- V3SiS6 in P63/mcm, No. 193: r2SCAN shifted to the HSE06 gap n(E ⊥ c) at 589 nm 4.42, refractive index along the c axis at 589 nm 3.08
- C16H9N3O2 in Cc: r2SCAN+rVV10 shifted to the HSE06 gap refractive index for 589 nm light polarised parallel to the b-axis 1.65, refractive index (589 nm, 25° from c) 2.09, index of refraction at 589 nm along a principal axis tilted 30° from a 2.27
- TlBaPaS4 in I4mm: r2SCAN+rVV10 shifted to the HSE06 gap n(E ⊥ c) at 589 nm 2.65, refractive index along the c axis at 589 nm 2.75
- (O2)Bi2F6 in Cmce, No. 64: r2SCAN+rVV10 shifted to the HSE06 gap refractive index n_a at 589 nm 1.72, refractive index for 589 nm light polarised parallel to the b-axis 1.67, refractive index along the c axis at 589 nm 1.77
- Sr2CuTeO6 in I4/m, No. 87: r2SCAN shifted to the HSE06 gap n(E ⊥ c) at 589 nm 2.03, refractive index along the c axis at 589 nm 1.97
- Sb8Se3S9 in P-1, No. 2: r2SCAN+rVV10 shifted to the HSE06 gap n(589 nm, E ⊥ ab) 3.72, refractive index for 589 nm light polarised parallel to the b-axis 4.43, refractive index n_a at 589 nm 4.88
- TlTiSbO6 in P312: r2SCAN shifted to the HSE06 gap n(E ⊥ c) at 589 nm 2.33, refractive index along the c axis at 589 nm 2.25
- K3IrF8 in I4/mmm, No. 139: r2SCAN shifted to the HSE06 gap n(E ⊥ c) at 589 nm 1.60, refractive index along the c axis at 589 nm 1.61
- Na2TiSe3 in P21/m, No. 11: r2SCAN shifted to the HSE06 gap refractive index (589 nm, 28° from c) 3.10, refractive index for 589 nm light polarised parallel to the b-axis 3.73, index of refraction at 589 nm along a principal axis tilted 32° from a 3.49
- Sr2Pb7O16 in R-3, No. 148: r2SCAN shifted to the HSE06 gap n(E ⊥ c) at 589 nm 2.54, refractive index along the c axis at 589 nm 2.69
- ZnCrO3 in C2/c: r2SCAN+U shifted to the HSE06 gap refractive index (589 nm, 46° from c) 2.53, refractive index for 589 nm light polarised parallel to the b-axis 3.46, index of refraction at 589 nm along a principal axis tilted 39° from a 3.85
- Y2Ti2O7 in C2/m, No. 12: r2SCAN shifted to the HSE06 gap refractive index (589 nm, nearly ⊥ ab plane) 1.93, refractive index for 589 nm light polarised parallel to the b-axis 1.95, index of refraction at 589 nm along a principal axis tilted 4° from a 1.96 [experiment: Y2Ti2O7 (Fd-3m): refractive index 2.34 (quoted bulk value)]
- Rb2UI4Cl2 in C2/m, No. 12: r2SCAN+U shifted to the HSE06 gap refractive index (589 nm, 48° from c) 1.87, index of refraction at 589 nm along a principal axis tilted 39° from a 1.97, refractive index for 589 nm light polarised parallel to the b-axis 2.00
- CsTiO(AsO4) in Pna21, No. 33: r2SCAN shifted to the HSE06 gap refractive index n_a at 589 nm 1.91, refractive index for 589 nm light polarised parallel to the b-axis 1.91, refractive index along the c axis at 589 nm 1.97 [experiment: refractive index 1.8771 (single crystal, at 660 nm, least principal value, 298 K)]
- Ba4SiP4 in P42/nmc, No. 137: r2SCAN+rVV10 shifted to the HSE06 gap n(E ⊥ c) at 589 nm 3.11, refractive index along the c axis at 589 nm 3.25
- NaBa3US6 in R-3c, No. 167: r2SCAN+rVV10 shifted to the HSE06 gap n(E ⊥ c) at 589 nm 2.35, refractive index along the c axis at 589 nm 2.32